Benchmark for Tl2HgSiTe4 (I-42m)

Lattice constant c
- measured: 7.04 Å (powder, X-ray diffraction)
- calculated, HSE06: 7.145 Å
- calculated, PBEsol: 6.985 Å
- calculated, r2SCAN: 7.154 Å

Lattice constant a
- measured: 8.393 Å (powder, X-ray diffraction)
- calculated, r2SCAN: 8.552 Å
- calculated, PBEsol: 8.326 Å
- calculated, HSE06: 8.561 Å

Density
- measured: 7.687 g/cm³ (tetragonal, X-ray density)
- calculated, r2SCAN: 7.29 g/cm³
- calculated, HSE06: 7.279 g/cm³
- calculated, r2SCAN+rVV10: 7.58 g/cm³
- calculated, HSEsol: 7.78 g/cm³
- calculated, PBEsol: 7.872 g/cm³